{"formula": "intermetallic Lu3Cd", "sg": "P6_3/mmc, No. 194", "xc": "r2SCAN", "bulk modulus [GPa]": 53}
{"formula": "MnPS3", "sg": "C2/m, No. 12", "xc": "r2SCAN", "V/N [Å3/atom]": 21.5}
{"formula": "lithium lanthanum technetium oxide (LiLaTc2O6)", "sg": "R-3, No. 148", "xc": "r2SCAN", "V/N [Å3/atom]": 11.6}
{"formula": "intermetallic ErMg", "sg": "Pm-3m, No. 221", "xc": "PBE", "remark": "4f moments left out", "magnetic moment [Bohr magnetons per atom]": 0.00}
{"formula": "Zr2N2S", "sg": "P-3m1", "xc": "HSE06", "calculated band gap [eV]": 1.43, "experiment": "Zr2N2S (P63/mmc): optical gap = 2.9 eV (film, nanostructure, 99 nm, ellipsometry)"}
{"formula": "silver nickel cobalt oxide (AgNiCo3O8)", "sg": "C2/m, No. 12", "xc": "r²SCAN+U", "Li insertion capacity [mAh/g]": 56, "average voltage V_ave on Li uptake [V]": 4.06}
{"formula": "lithium iron oxide (LiFeO2)", "sg": "I-42d, No. 122", "xc": "r2SCAN", "maximum atomic magnetic moment μ_max [Bohr magnetons]": 3.52, "magnetization [T]": 0.00, "magnetic energy difference ΔE = E_other − E_FM (lowest-energy other order) [meV per magnetic atom]": -410, "experiment": "LiFeO2 (tetragonal, I41/amd): ordered moment = 4.5 μB (for Fe, 77 K)"}
{"formula": "copper chromium fluoride (CuCrF6)", "sg": "R-3, No. 148", "xc": "r²SCAN+U", "ρ [g/cm3]": 4.31, "energy above the convex hull of competing phases [meV/atom]": -18}
{"formula": "intermetallic Mn2NiSn6", "sg": "I4/m, No. 87", "xc": "r2SCAN", "calculated band gap [eV]": 0.00}
{"formula": "europium indium tantalum oxide (Eu2InTaO6)", "sg": "P2_1/c, No. 14", "xc": "r2SCAN", "ΔE_f [eV/atom]": -2.94}
{"formula": "Li6TeS2", "sg": "Immm, No. 71", "xc": "PBE", "ΔE_f [eV/atom]": -1.22}
{"formula": "tolbachite (CuCl2)", "sg": "C2/m", "xc": "HSE06", "calculated smallest direct band-gap energy E_g,dir [eV]": 2.90}
{"formula": "sodium europium osmium phosphide (NaEuOs4P4)", "sg": "P4/mmm, No. 123", "xc": "r2SCAN", "magnetic moment [Bohr magnetons per atom]": 0.00}
{"formula": "alpha-MoB2", "xc": "PBE", "ΔE_f [eV/atom]": -0.29, "experiment": "formation enthalpy = -96.2 kJ/mol (hexagonal, 298 K)"}
{"formula": "C3H4OSe", "sg": "P-1, No. 2", "xc": "r²SCAN+rVV10", "magnetic moment [Bohr magnetons per atom]": 0.00}
{"formula": "intermetallic Ce3TiBi5", "sg": "P6_3/mcm, No. 193", "xc": "r²SCAN+rVV10", "V/N [Å3/atom]": 28.6}
{"formula": "C15 Al2Y", "xc": "PBE", "shear modulus μ [GPa]": 61, "tensile modulus [GPa]": 146}
{"formula": "intermetallic BaSmPt", "sg": "P4/nmm, No. 129", "xc": "r2SCAN", "remark": "4f moments left out; the magnetic order is undecided", "maximum atomic magnetic moment μ_max [Bohr magnetons]": 0.03, "magnetization [T]": 0.02, "modulus of the electron spin polarization P(E_F) [%]": 3}
{"formula": "KLuCo2O5", "sg": "P4/mmm", "xc": "r²SCAN+U", "ΔE_f [eV/atom]": -2.03}
{"formula": "yttrium magnesium silicide (YMgSi)", "sg": "P-62m, No. 189", "xc": "r2SCAN", "magnetic moment [Bohr magnetons per atom]": 0.29}
{"formula": "thallium nickel chloride (TlNiCl3)", "sg": "P6_3/mmc, No. 194", "xc": "r²SCAN+U+rVV10 fit to orders", "θ_CW (fit to energies of magnetic configurations) [K]": -43}
{"formula": "potassium zinc antimonide (KZnSb)", "sg": "P6_3/mmc, No. 194", "xc": "PBE", "ΔE_f [eV/atom]": -0.41}
{"formula": "C4H10O3Se3", "sg": "P1", "xc": "r²SCAN+D3", "magnetic moment [Bohr magnetons per atom]": 0.00}
{"formula": "Sr3Pd4Pt2Zn6", "sg": "I4/mmm", "xc": "r²SCAN+rVV10", "bulk modulus [GPa]": 92}